Crystal & Symmetry & Case & Method & Remark & Result & lab value \\
\hline
C7H8N4Te & P21, no. 4 & - & HSE06+D3 & - & d_min(C–first shell) 1.080 Å; maximum distance from C to its first-shell neighbors 1.417 Å & - \\
WS2 & - & 2D slab & r2SCAN meta-GGA & - & lowest Γ-point phonon frequency excluding acoustic modes (imaginary reported as negative) 294.8 cm⁻¹ & - \\
TiVFeCo & F-43m, no. 216 & +1.6% biaxial strain in the (001) plane & MACE-MPA-0 (machine-learned potential) & - & average volume per atom 12.6 A^3/atom & - \\
In8Pb2AsP3 & Pm, no. 6 & - & DFT (PBEsol) & - & average volume per atom 24.5 A^3/atom & - \\
Zr6ZnBi2 & P-62m & - & DFT (PBEsol) & - & E_f -0.39 eV per atom & - \\
MgPd2O3 & C2/m, no. 12 & on the lattice of MgNi2O3 & DFT (PBEsol) & - & density of states within about 0.4 eV of the Fermi energy 0.671 states/eV per atom & - \\
Ti3Ru4 & I4/mmm, no. 139 & - & r2SCAN meta-GGA & - & ρ 8.901 g cm⁻³; average nearest-neighbor distance 2.576 Å; unit-cell edge length a 3.068 Å; cell parameter along the c axis 21.71 Å; average first-shell bond length around the Ru site 2.799 Å & - \\
SrZrSb2 & R-3m, no. 166 & - & DFT (PBEsol) & - & E_f -0.84 eV per atom & - \\
ZrTiPt2Si2 & P-4m2 & - & DD-RSH-CAM & - & computed band-gap energy 1.36 eV & - \\
TiPdGe & Pnma, no. 62 & at 5 GPa & DFT (PBEsol) & - & average volume per atom 14.8 A^3/atom & TiPdGe (P-62m) at ambient pressure: volume = 15.52 Å³/atom (293 K, diffraction) \\
SnCdSSe & P2/m & - & PET-OMAD-S (machine-learned potential) & - & average volume per atom 23.0 A^3/atom & - \\
Sr3MoO6 & C2/m, no. 12 & at 10 GPa & evGW@r2SCAN & - & computed band-gap energy 4.62 eV & - \\
CoFe3N4 & Pmm2, no. 25 & - & MS1 & - & density of states within about 0.4 eV of the Fermi energy 0.392 states/eV per atom & - \\
SrCu3InS4 & Ama2, no. 40 & - & r2SCAN meta-GGA & - & hole effective mass (harmonic mean over directions) 0.812 mₑ & - \\
CClN & I4mm, no. 107 & at 4 GPa & HSE06+D3 & - & average volume per atom 18.2 A^3/atom & CClN (Pmmn) at ambient pressure: volume = 21.63 Å³/atom (diffraction) \\
Pt2ZnGe2 & P-3m1, no. 164 & at 6 GPa & rVV10 & - & density of states within about 0.2 eV of the Fermi energy 0.417 states/eV per atom & - \\
Mg3HgS3Se & Amm2 & - & PET-OMat-S (machine-learned potential) & without LO-TO splitting & highest Γ-point phonon frequency 326 cm⁻¹ & - \\
LaCoPdSb2 & P4/nmm & - & vdW-DF2 & - & density of states within about 0.2 eV of the Fermi energy 0.494 states/eV per atom & - \\
BaZrO3 & I4/mcm, no. 140 & - & r2SCAN meta-GGA & - & average volume per atom 14.9 A^3/atom & BaZrO3 (Pm-3m): volume = 14.73 Å³/atom (diffraction) \\
La3Pt2AuIn3 & P-62m, no. 189 & - & HSEsol & - & average volume per atom 23.6 A^3/atom & - \\
Au2PdAg & Fm-3m, no. 225 & - & r2SCAN meta-GGA & - & average volume per atom 16.9 A^3/atom & - \\
VCo5Ga6 & Immm, no. 71 & +2% biaxial strain in the (010) plane & DFT (PBEsol) & - & average volume per atom 12.1 A^3/atom & - \\
Ni3AgCu2 & P3m1, no. 156 & - & mBEEF & - & density of states within about 0.2 eV of the Fermi energy 0.573 states/eV per atom; spin polarization near the Fermi level -46.62 %; max. atomic spin moment ms 0.908 Bohr magnetons & - \\
ordered Sr0.25Ca0.75Au & P3m1, no. 156 & - & r2SCAN meta-GGA & - & E_f -0.60 eV per atom & - \\
PbBe3S3Se & Pmm2, no. 25 & - & mBEEF & - & computed band-gap energy 0.88 eV & - \\
InSe & Pnnm, no. 58 & - & DFT (PBEsol) & - & median photon energy hν for optical transitions 2.987 eV & - \\
L10 FeNi & P4/mmm, no. 123 & at 2 GPa & DFT (PBEsol) & - & lowest Γ-point phonon frequency excluding acoustic modes (imaginary reported as negative) 215.9 cm⁻¹ & - \\
MgGeO3 & P21/m, no. 11 & - & rev-vdW-DF2 & - & average volume per atom 12.3 A^3/atom & MgGeO3 (C2/c): volume = 10.88 Å³/atom (293 K, diffraction) \\
C14H10N4O4 & P-1 & at 1.5 GPa & HSE06+BSE & - & binding energy Eb of the lowest-energy direct exciton 2.734 eV & - \\
Cu8Al & I4/mmm, no. 139 & - & GFN1-xTB (tight binding) & without LO-TO splitting & highest Γ-point phonon frequency 162 cm⁻¹ & - \\
AgSbS16F6 & C2/c & at 2 GPa & DFT-LDA & - & computed band-gap energy 1.79 eV & - \\
In3GaP3Bi & Cm, no. 8 & - & DFT (PBEsol) & - & G_Hill 25.34 GPa; Hill Young's modulus EH 66.24 GPa; Poisson's ratio νH in the Hill approximation 0.307; longitudinal sound velocity vl (polycrystalline) 4.034 km s⁻¹; S-wave velocity of the polycrystalline material 2.129 km s⁻¹; Debye temperature ΘD from the average sound velocity 237.4 K & - \\